Simulation summary

At the GGA-PBE level, P substituting for Te (site 2 of 4) in a sheet of WMoTe4 (6.25% P) shows a DOS within ~0.4 eV of E_F of 0.277 states/eV per atom.
According to GGA-PBE, Sc2InN3 (space group P-3m1, #164) has a theoretical widest DOS gap near the Fermi level E_F of 0.799 eV and a theoretical E_gap (HOMO-LUMO) of 0.799 eV.
At the GGA-PBE level, lithium bromide (space group P63/mmc, #194) shows a unit cell dimension a of 3.864 Å and a lattice parameter c of 6.462 Å.
At the GGA-PBE level, In_Sn (next to 3 Au and 3 Cu) in Au3CuSn4 (space group P-3m1, #164) (1 of 16 replaced) shows a unit cell dimension a of 4.357 Å, a lattice parameter c of 10.99 Å, an average of the 6 shortest interatomic distances from the doping site of 2.846 Å and a change in average atomic volume of -0.405 %.
At the GGA-PBE level, an atomically thin sheet of Tl5InI6 (remark: doubtful) shows an E_vac − E_VBM of 4.95 eV.
According to HSE06, the CdBe4S3Se2 (11-20) surface (space group R3m, #160) (film thickness 5.4 Å) has an EA of 3.41 eV.
At the GGA-PBEsol level, LiSbSeS (space group Cc, #9) shows a density ρ of 4.660 g/cc, a nearest-neighbor distance averaged over all atoms of 2.608 Å, a unit cell dimension a of 7.829 Å, a unit cell dimension b of 7.816 Å, a lattice parameter c of 6.814 Å and an angle β between the conventional lattice vectors a and c of 125.0 degrees.
At the GGA-PBE level, CsRbScInF6 (space group F-43m) shows a hole effective mass (harmonic mean over directions) of 1.237 m_e and a max. Γ phonon freq. (computed cell) of 480.8 cm^-1.
As measured, BaZn2P2 (I4/mmm) has a volume of 21.37 Å³/atom (diffraction). At the PET-OMat-S (machine-learned potential) level, BaZn2P2 (space group I4/mmm, #139) shows a volume per atom of 21.8 Å³ per atom.
At the GGA-PBE level, the (110) surface of ZrPtGe (space group F-43m) (6.5 Å film) shows a work function Φ of 4.03 eV.
At the GGA-PBE level, In2AlP3 (space group P3m1) shows a unit cell dimension a of 4.103 Å and a lattice parameter c of 10.07 Å.
According to GGA-PBE, CdZn2S3 (space group P3m1, #156) has a theoretical widest DOS gap near the Fermi level E_F of 1.366 eV and a theoretical E_gap (HOMO-LUMO) of 1.366 eV.
According to LDA, an atomically thin sheet of In3Ga3S3TeSe2 (remark: doubtful: it includes the strain energy of another functional's geometry) has an alloy formation energy referenced to the corresponding InGaSSe and InGaSTe sheets of -3.194 meV atom⁻¹.
According to vdW-DF-cx, VNbO4 (space group Imm2, #44) has a DOS within ~0.4 eV of E_F of 0.309 states/eV per atom, a spin polarisation in the vicinity of the Fermi level of 65.19 % and a largest atomic spin magnetic moment of 1.500 μ_B.
At the PBEsol+D3 level, a sheet of Sn2SSe3 (space group Cm) (2 layers) shows a hole effective mass (harmonic mean over directions) of 0.355 m_e.
According to PBE+D3, Al5InP4As2 (space group Cm, #8) has a hole effective mass (harmonic mean over directions) of 0.277 m_e and a ΔH_mix relative to In3P2As (Cm) and Al3P2As (Cm) of 19.99 meV atom⁻¹.
At the AM05 level, the (001) surface of TiSiO4 (space group P21) (4.8 Å film) shows an EA of 5.14 eV.
According to GGA-PBEsol, the AuAlSn2 (11-20) surface (space group P-3m1, #164) (film thickness 9.0 Å) has an E_surf of 0.62 J/m^2.
At the GGA-PBEsol level, the (010) surface of MgLa2TiO6 (space group P21/c) (5.6 Å film) shows an EA of 1.93 eV.
According to r2SCAN+D3(BJ), an atomically thin sheet of vanadyl molybdate (space group P4/n, #85) (2-layer-thick film) has a magnetic moment per atom of 0.14 μB per atom.
According to mBJ, N_O (site 3 of 3) in CdMg4O5 (space group I-4m2, #119) (N doping level: 20%) has a net spin magnetic moment per cell of 1 μ_B and a largest atomic spin magnetic moment of 0.808 μ_B.
At the GGA-PBE level, Sn_Ga (next to 3 As and 1 Sb) in In2Ga2As3Sb (space group R3m, #160) (Sn doping level: 25%) shows a DOS within ~0.4 eV of E_F of 0.142 states/eV per atom.
According to PET-MAD-S 1.6 (machine-learned potential), Si_B (next to 4 Hf and 2 Ta) in HfTaB2 (space group P4/mmm, #123) (1 of 16 replaced) has a substitutional energy of 1.08 eV.
At the GGA-PBEsol level, the (11-20) surface of millerite (NiS) (space group R3m) (9.4 Å film) (remark: doubtful) shows a DOS within ~0.2 eV of E_F of 0.455 states/eV per atom.
According to LDA, V_In^{×} (site 2 of 2) in In2Ga3AlSb6 (space group P3m1, #156) (vs. pure elements, 36 atoms/cell) has an energy of formation of 1.65 eV.
At the SCAN level, Bi substituting for Ge in Ge3N4 (space group I-43d) (1 in 12) (remark: doubtful) shows a net spin magnetic moment per cell of 0.926 μ_B.
At the GGA-PBE level, the calcium copper oxychloride (100) surface (space group I4/mmm, #139) (film thickness 3.8 Å) shows a DOS within ~0.2 eV of E_F of 0.189 states/eV per atom.
According to PBE+D3(BJ), Al4TeSe2S (space group P3m1, #156) has a unit cell dimension a of 3.770 Å and a lattice parameter c of 16.33 Å.
According to GGA-PBE, InSbY3Al3N8 (space group Pm, #6) has a mean In–neighbor distance (4 nearest neighbors) of 2.187 Å and a mean Sb–neighbor distance (4 nearest neighbors) of 2.342 Å.
At the PET-MAD-S 1.6 (machine-learned potential) level, ScInN2 (space group P4/mmm, #123) shows a volume per atom of 12.0 Å³ per atom.
In the lab, bulk ZnO (wurtzite, P63mc) shows a band gap of 3.35 eV (300 K, direct). According to PBE+D4, the wurtzite zinc(II) oxide (10-10) surface (space group P63mc, #186) (film thickness 8.4 Å) has a theoretical minimum vertical band gap of 1.084 eV.
According to GGA-PBEsol, an atomically thin sheet of Bi3SbS6 has a unit cell dimension a of 3.951 Å, a unit cell dimension b of 6.866 Å, a nearest-neighbor distance averaged over all atoms of 2.707 Å, a thickness between the outermost atoms of 6.579 Å and a mean S–neighbor distance (3 nearest neighbors) of 2.769 Å.